Calculated properties

| crystal | space group | case | method | result | measured |
|---|---|---|---|---|---|
| BiCa4I5 | I4/mmm | - | PBE+D3(BJ) | density ρ 4.083 g/cm^3; mean NN distance 3.108 angstrom; lattice parameter along the a axis 6.261 angstrom; unit-cell edge length c 20.83 angstrom; average of the 6 shortest interatomic distances from the Bi site 3.104 angstrom | - |
| eta-Sn4Au | Ccce | ε_biax = +0.5% in the (001) plane | r2SCAN | volume per atom 25.7 A^3/atom | unstrained Sn4Au (Aea2): volume 24.84 Å³/atom (diffraction) |